crystal	space group	case	theory	remark	top zone-centre optical mode [1/cm]	experiment
NaBiS₂	R3̄m	-	PET-OMAD-S (machine-learned potential)	without LO-TO splitting	258	-
ZnScGaC₂	P4̄m2	-	DFT-PBEsol	without LO-TO splitting	525	-
LaTiSO6	P312	-	MACE-MPA-0 (machine-learned potential)	without LO-TO splitting	669	-
GaBN2	R3m	-	PET-OMAD-S (machine-learned potential)	without LO-TO splitting	1057	-
wurtzite InAs	P63mc	-3% biaxial strain in the (0001) plane, other dimensions held	PET-OMat-S+D3(BJ) (machine-learned potential)	without LO-TO splitting	225	InAs (P63mc): highest zone-centre phonon 217.2 cm⁻¹ (nanostructure, 78 K, Raman scattering)
InAlS₃	P6₃/mmc	-	SevenNet-l3i5 (machine-learned potential)	without LO-TO splitting	423	-
beta-quartz GeO2	P6222	-	PET-MAD-S 1.6+D3(BJ) (machine-learned potential)	without LO-TO splitting	1042	GeO2 (rutile, P42/mnm): highest zone-centre phonon 870 cm⁻¹ (single crystal, nonpolarized backscattering Raman)
zincblende MnN	F4̄3m	biaxial ε∥ = +2%, (110) plane	PET-OMat-S (machine-learned potential)	without LO-TO splitting	555	-
In4SbAs3	P-43m	+3% biaxial strain in the (001) plane	DFT-PBE	without LO-TO splitting	184	-
PbCdI₄	P3m1	biaxial ε∥ = +2.4%, (0001) plane	PBE+D3(BJ)	without LO-TO splitting	129	-
ZnTe	P6₃mc	-	DFT-PBEsol	without LO-TO splitting	196	ZnTe (zinc blende, F-43m): highest zone-centre phonon 177 cm⁻¹ (single crystal, 300 K, off-resonance Raman)
CuAu-ordered Ga2PAs	P-4m2	-3% biaxial strain in the (001) plane, other dimensions held	SevenNet-0 (machine-learned potential)	without LO-TO splitting	336	-
NaCl-type BaO	-	-	DFT-r2SCAN	without LO-TO splitting	119	highest zone-centre phonon 146 cm⁻¹ (infrared TO mode)
CuZn₃O₄	C2/m	-	SevenNet-l3i5 (machine-learned potential)	without LO-TO splitting	506	-
Cd6S3Te2Se	P31m	-	PET-OMAD-S (machine-learned potential)	without LO-TO splitting	261	-
ordered Ba₀.₅Sr₀.₅F₂	P4/nmm	-	PET-MAD-S 1.6 (machine-learned potential)	without LO-TO splitting	353	-